DFT results

r²SCAN gives ScRu₂P₂ (I4/mmm) a lattice constant a of 3.989 angstrom, a c-axis lattice parameter of 9.221 angstrom, a calculated density of 6.994 g/cc and a mean distance to the closest neighbouring atom of 2.434 angstrom. r²SCAN gives InGaB2N4 (Amm2) (+3.6% uniaxial strain along [010]) a lattice constant a of 2.867 angstrom, a lattice constant b of 6.020 angstrom, a c-axis lattice parameter of 8.773 angstrom, a calculated density of 5.751 g/cc, a mean distance to the closest neighbouring atom of 1.737 angstrom and a shortest B–X distance (X in the first shell) of 1.584 angstrom. r²SCAN gives Na₂Li₂SnO₄ (C2/m) (+3% uniaxial strain along [100]) a lattice constant a of 11.27 angstrom, a lattice constant b of 3.176 angstrom, a c-axis lattice parameter of 7.711 angstrom, a calculated density of 3.720 g/cc, a mean distance to the closest neighbouring atom of 2.041 angstrom and a shortest Sn–X distance (X in the first shell) of 2.044 angstrom. r²SCAN gives MoPt2-type VPt2 (Immm) (-1.5% biaxial strain in the (010) plane) a lattice constant a of 2.679 angstrom, a lattice constant b of 3.862 angstrom, a c-axis lattice parameter of 8.245 angstrom, a calculated density of 17.17 g/cc, a mean distance to the closest neighbouring atom of 2.674 angstrom and a shortest V–X distance (X in the first shell) of 2.679 angstrom. Experiment gives VPt2 (Immm) a = 2.73, b = 3.8, c = 8.323 Å (diffraction, on the paper's own axes). GGA-PBEsol predicts that infinite-layer LaNiO₂ has a lattice constant a of 3.882 angstrom, a c-axis lattice parameter of 3.355 angstrom, a calculated density of 7.538 g/cc, a mean distance to the closest neighbouring atom of 2.097 angstrom, a shortest O–X distance (X in the first shell) of 1.941 angstrom and a maximum first-shell O–neighbour separation r_max of 1.941 angstrom. As measured, LaNiO2 (P4/mmm) has a = 3.958, c = 3.363 Å (infinite-layer tetragonal, 300 K, powder XRD). r²SCAN predicts that B2 RhAl (+1% biaxial strain in the (111) plane) has a lattice constant a of 2.991 angstrom, a calculated density of 8.063 g/cc, a mean distance to the closest neighbouring atom of 2.561 angstrom, a shortest Al–X distance (X in the first shell) of 2.561 angstrom, a maximum first-shell Al–neighbour separation r_max of 2.600 angstrom and a (111) out-of-plane strain of -0.684 %. In the lab, unstrained RhAl (CsCl type, Pm-3m) shows a = 2.98 Å. In the lab, unstrained RhAl (Pm-3m) shows a density of 8.1 g/cm³ (X-ray). r²SCAN gives In7AlAs8 (F-43m) a lattice constant a of 12.11 angstrom, a calculated density of 5.355 g/cc and a mean distance to the closest neighbouring atom of 2.588 angstrom. r²SCAN gives ZrTi₂Pd (P4/mmm) a lattice constant a of 3.172 angstrom, a c-axis lattice parameter of 7.037 angstrom, a calculated density of 6.881 g/cc and a mean distance to the closest neighbouring atom of 2.795 angstrom.